Calculated properties

Task: estimate the HSE result for CsCuHfTe$_{3}$ [Cmcm, #63].
Answer: calculated band gap E$_{g}$ 0.3 eV

Q: What does DD-RSH-CAM with spin-orbit coupling give for Ag$_{2}$ZnSiTeSe$_{3}$ [Cm, #8]?
A: The calculated band gap E$_{g}$ is 1.4 eV.

Experimentally, SrAl2O4 (P21) has a band gap of 6.5 eV.
Task: estimate the r2SCAN+rVV10 result for SrAl$_{2}$O$_{4}$ [P6$_{3}$22, #182].
Answer: calculated band gap E$_{g}$ 4.0 eV

Q: What does HSE give for HoAuTeS [P3m1, #156] (remark: 4f levels left out)?
A: The calculated band gap E$_{g}$ is 1.6 eV.

Task: estimate the r²SCAN result for AgBe16Sn15As32 [P-4].
Answer: calculated band gap E$_{g}$ 0.0 eV

Task: estimate the HSE result for M-GdTaO$_{4}$.
Answer: calculated band gap E$_{g}$ 5.7 eV

Task: estimate the HSE result for ordered MoTe$_{1.5}$Se$_{0.5}$ [P3m1, #156].
Answer: calculated band gap E$_{g}$ 1.0 eV

Experimentally, AgAlSe2 (I-42d) has a band gap of 2.55 eV.
Q: What does DD-r2SCANH with spin-orbit coupling give for chalcopyrite AgAlSe$_{2}$?
A: The calculated band gap E$_{g}$ is 2.7 eV.

Task: estimate the HSE result for Ag$_{4}$Hg$_{3}$Sn$_{2}$Se$_{9}$ [P1, #1].
Answer: calculated band gap E$_{g}$ 0.8 eV

Experimentally, NiGa2O4 (alloy, Fd-3m) has a band gap of 3.8 eV (film, spectroscopic ellipsometry).
Task: estimate the HSE result for inverse spinel NiGa$_{2}$O$_{4}$ [Imma, #74].
Answer: calculated band gap E$_{g}$ 3.1 eV

Task: estimate the HSE result for Cu2ZnGeTeS3 [P1].
Answer: calculated band gap E$_{g}$ 1.5 eV

In experiments on RhP2 (P21/c), the optical gap is 1.0 eV (300 K, direct, approximate).
Task: estimate the HSE result for arsenopyrite-type RhP2 [P21/c].
Answer: calculated band gap E$_{g}$ 0.8 eV

Task: estimate the r2SCANh result for TlCu$_{7}$In$_{8}$S$_{16}$ [I$\bar{4}$, #82].
Answer: calculated band gap E$_{g}$ 0.6 eV

When LiNb3O8 (P21/c) is measured, the band gap is 3.71 eV (powder, diffuse reflectance).
Task: estimate the HSE result for LiNb3O8 [P21/c].
Answer: calculated band gap E$_{g}$ 4.6 eV

Task: estimate the HSE result for BiSb$_{7}$Te$_{12}$ [C2/m, #12].
Answer: calculated band gap E$_{g}$ 0.5 eV

Task: estimate the HSE result for NaTaO$_{2}$ [P6$_{3}$/mmc, #194].
Answer: calculated band gap E$_{g}$ 2.4 eV

Q: What does r²SCAN give for TiGeO$_{4}$ [I4$_{1}$md, #109]?
A: The calculated band gap E$_{g}$ is 1.9 eV.

Task: estimate the HSE result for Pb$_{15}$CoS$_{48}$ [Cm, #8].
Answer: calculated band gap E$_{g}$ 0.9 eV

Task: estimate the r2SCAN0 result for Bi$_{11}$SnF$_{36}$ [C2, #5].
Answer: calculated band gap E$_{g}$ 2.8 eV

Measurements on LiNbO3 (R3c) find a band gap of 4.19 eV (ultraviolet reflectivity).
Task: estimate the r²SCAN result for ferroelectric LiNbO3 [R3c].
Answer: calculated band gap E$_{g}$ 4.0 eV

Task: estimate the r²SCAN result for Sc$_{2}$ZrAg$_{2}$Cd [P4/mmm, #123].
Answer: calculated band gap E$_{g}$ 0.0 eV

Q: What does r²SCAN give for Sr2CaAlO4F [Ima2]?
A: The calculated band gap E$_{g}$ is 5.3 eV.

Q: What does HSE give for Na$_{2}$Pb(BO$_{3}$)$_{2}$ [R$\bar{3}$, #148]?
A: The calculated band gap E$_{g}$ is 3.2 eV.

Q: What does GW (G₀W₀@r2SCAN) give for monoclinic BiScO$_{3}$ (start: r²SCAN)?
A: The calculated band gap E$_{g}$ is 4.2 eV.

Task: estimate the r²SCAN result for YTa$_{2}$N$_{4}$ [Cmcm, #63].
Answer: calculated band gap E$_{g}$ 0.0 eV

Task: estimate the DD-r2SCANH with spin-orbit coupling result for CaSbF$_{5}$ [Cc, #9].
Answer: calculated band gap E$_{g}$ 8.4 eV

Task: estimate the HSE result for TlC4N4H2 [C2/c].
Answer: calculated band gap E$_{g}$ 4.0 eV

Task: estimate the HSE result for CoPt$_{15}$Se$_{16}$ [Fmmm, #69].
Answer: calculated band gap E$_{g}$ 0.8 eV

Q: What does HSE give for CaAg2Se2 [P-3m1]?
A: The calculated band gap E$_{g}$ is 1.5 eV.

Task: estimate the HSE result for Zn$_{24}$Ga$_{23}$AsO$_{24}$N$_{24}$ [Cm, #8].
Answer: calculated band gap E$_{g}$ 2.0 eV

Task: estimate the HSEsol result for Rb$_{16}$K$_{7}$AgRh$_{8}$Cl$_{48}$ [P$\bar{3}$m1, #164].
Answer: calculated band gap E$_{g}$ 3.5 eV

Q: What does HSE give for CdBeSe$_{2}$ [I$\bar{4}$2d, #122]?
A: The calculated band gap E$_{g}$ is 2.8 eV.